Q: What does r²SCAN give for Cu2InGaS4 (copper indium gallium sulfide) (space group I-42m, no. 121)?
A: The electronic dielectric constant is 7.91, the lattice contribution to the permittivity ε_latt is 2.81, the optical refractive index is 2.81, the linear birefringence is 0.065, the normal-incidence reflectivity from ε_∞ is 0.226 and the electronic contribution to the polarizability is 26.4 Å³ per formula unit.

Q: What does r²SCAN+rVV10 give for PtSeS (space group P3m1, no. 156)?
A: The mean atomic volume is 19.8 Å³/atom.

Task: estimate the r²SCAN+U result for Sr2CrMoO6 (strontium chromium molybdenum oxide) (space group C2/m, no. 12).
Answer: % change in a per 1% change in cell volume 0.32, axial strain ε_b (%) at a volume strain of 1% 0.36 and % change in c per 1% change in cell volume 0.33

Task: estimate the r²SCAN result for Na2BaSi2O6 (space group P21, no. 4).
Answer: square root of the per-axis mean-square displacement (MSD) of Na at 0 K 0.066 Å, square root of the per-axis mean-square displacement (MSD) of Ba at 0 K 0.039 Å, square root of the per-axis mean-square displacement (MSD) of Si at 0 K 0.044 Å and square root of the per-axis mean-square displacement (MSD) of O at 0 K 0.062 Å

Q: What does r²SCAN give for RbPt2S3 (rubidium platinum sulfide) (space group R-3m, no. 166)?
A: The band center of the strongest IR absorption is 322 cm-1, the band strength A of the most intense IR absorption is 308 km/mol, the total infrared intensity is 417 km/mol and the highest polar LO phonon frequency is 333 cm-1.

Q: What does r²SCAN + SOC give for electrons in BaCN2 (space group R-3c)?
A: The thermoelectric power at room temperature and a carrier density of 1e+18 cm⁻³ is -470 uV/K, the thermoelectric power at room temperature and a carrier density of 1e+19 cm⁻³ is -276 uV/K, the thermoelectric power at room temperature and a carrier density of 1e+20 cm⁻³ is -107 uV/K and the thermoelectric power at room temperature and a carrier density of 1e+21 cm⁻³ is -22 uV/K.

Task: estimate the r²SCAN result for LaY15O24 (space group C2) (remark: signs depend on the cell's orientation).
Answer: piezoelectric strain tensor component d34 0.2 pC/N and piezoelectric strain tensor component d36 0.0 pC/N

Task: estimate the r²SCAN result for Sr2Ti7O16 (space group R-3).
Answer: average vibrational frequency of the strontium atoms 165 cm-1, average vibrational frequency of the titanium atoms 290 cm-1 and average vibrational frequency of the oxygen atoms 443 cm-1

Task: estimate the r²SCAN result for Li3Y(BO3)2 (space group P21/c, no. 14) (remark: without LO-TO splitting).
Answer: highest optical phonon frequency at Γ 1389 cm-1

Q: What does PBEsol + SOC give for HfGeS (space group P4/nmm, no. 129)?
A: The electrical resistivity at 300 K is 22.0 μΩ·cm.

Q: What does r²SCAN give for Y2Te4O11 (space group C2/c, no. 15) (temperature: 600 K)?
A: The κ_L along a is 2.0 W/m·K, the lattice thermal conductivity along [010] is 1.6 W/m·K and the c-axis lattice thermal conductivity is 1.5 W/m·K.

Task: estimate the r²SCAN result for KLi2As (potassium lithium arsenide) (space group Pmmn, no. 59).
Answer: average vibrational frequency of the potassium atoms 95 cm-1, average vibrational frequency of the lithium atoms 332 cm-1 and average vibrational frequency of the arsenic atoms 118 cm-1

Q: What does r²SCAN give for defect chalcopyrite ZnGa2S4 (space group I-4, no. 82)?
A: The effective longitudinal optical phonon frequency is 40 meV.

Task: estimate the r²SCAN + SOC result for hole transport in Ba2PrSbO6 (space group R-3, no. 148).
Answer: thermoelectric power at 600 K and a carrier density of 1e+18 cm⁻³ 844 uV/K, thermoelectric power at 600 K and a carrier density of 1e+19 cm⁻³ 645 uV/K, thermoelectric power at 600 K and a carrier density of 1e+20 cm⁻³ 447 uV/K and thermoelectric power at 600 K and a carrier density of 1e+21 cm⁻³ 249 uV/K

Q: What does r²SCAN give for SrAlO(BO3) (space group Pccn, no. 56) (temperature: 600 K)?
A: The 50% quantile of the κ_L-weighted phonon frequency distribution for a 100 nm grain size is 99 cm-1 and the 90% quantile of the κ_L-weighted phonon frequency distribution for a 100 nm grain size is 805 cm-1.

Task: estimate the r²SCAN + SOC result for enargite-type Cu3PS4 (remark: The undoped crystal's own electrons and holes change the coefficient by 10 μV/K or more up to 10¹⁸ per cm³ at 900 K, and the second set's often at heavier doping and lower temperature too. Those values hang on the gap, and on giving electrons and holes the same relaxation time. r2SCAN usually makes a gap too narrow. HSE06 gives these bands a gap of 2.24 eV).
Answer: electrical conductivity per relaxation time σ/τ of the undoped material at 900 K 0.0028 ×10¹⁸ per Ω m s

Q: What does r²SCAN + SOC give for conduction electrons in K2ZnCr4O14·2H2O (space group P-1, no. 2) (remark: The electrons are so heavy that they may hop rather than move in bands, which the calculation assumes)?
A: The thermoelectric power at 900 K and a carrier density of 1e+18 cm⁻³ is -822 uV/K, the thermoelectric power at 900 K and a carrier density of 1e+19 cm⁻³ is -624 uV/K, the thermoelectric power at 900 K and a carrier density of 1e+20 cm⁻³ is -426 uV/K and the thermoelectric power at 900 K and a carrier density of 1e+21 cm⁻³ is -228 uV/K.

Q: What does r²SCAN give for Ba3WO6 (space group C2/m)?
A: The static ε_r is 28.5.

Task: estimate the r²SCAN result for La3YSc4O12 (lanthanum yttrium scandium oxide) (space group Pm, no. 6) (remark: signs depend on the cell's orientation).
Answer: bare electronic contribution to r62 0.09 pm/V, bare electronic contribution to r33 0.05 pm/V, bare electronic contribution to r11 -0.14 pm/V, bare electronic contribution to r23 0.02 pm/V, bare electronic contribution to r42 0.02 pm/V and bare electronic contribution to r13 -0.04 pm/V

Q: What does r²SCAN+U and HSE06 give for Ba2SmMoO6 (barium samarium molybdenum oxide) (space group P-1, no. 2)?
A: The band center of the strongest IR absorption is 530 cm-1, the band strength A of the most intense IR absorption is 2346 km/mol, the total infrared intensity is 13180 km/mol and the highest polar LO phonon frequency is 740 cm-1.

Task: estimate the r²SCAN+rVV10 result for 1T-RhTe2 (space group P-3m1, no. 164).
Answer: mean atomic volume 24.0 Å³/atom
In experiments on RhTe2 (Pa-3), the volume is 22.27 Å³/atom (diffraction).

Task: estimate the r²SCAN + SOC result for hole transport in LiCa2C3H (space group P4/mbm, no. 127).
Answer: thermoelectric power at room temperature and a carrier density of 1e+18 cm⁻³ 394 uV/K, thermoelectric power at room temperature and a carrier density of 1e+19 cm⁻³ 205 uV/K, thermoelectric power at room temperature and a carrier density of 1e+20 cm⁻³ 67 uV/K and thermoelectric power at room temperature and a carrier density of 1e+21 cm⁻³ 32 uV/K

Task: estimate the r²SCAN+U result for SrMn2(P2O7)2 (space group P-1).
Answer: phonon free energy F_ph(50 K) 93 meV/atom, phonon free energy F_ph(100 K) 92 meV/atom, phonon free energy F_ph(200 K) 84 meV/atom, phonon free energy F_ph(298 K) 70 meV/atom, phonon free energy F_ph(600 K) -3 meV/atom and phonon free energy F_ph(1000 K) -151 meV/atom

Task: estimate the r²SCAN+U result for FeInAlF6 (iron indium aluminum fluoride) (space group C2, no. 5).
Answer: mean atomic volume 15.8 Å³/atom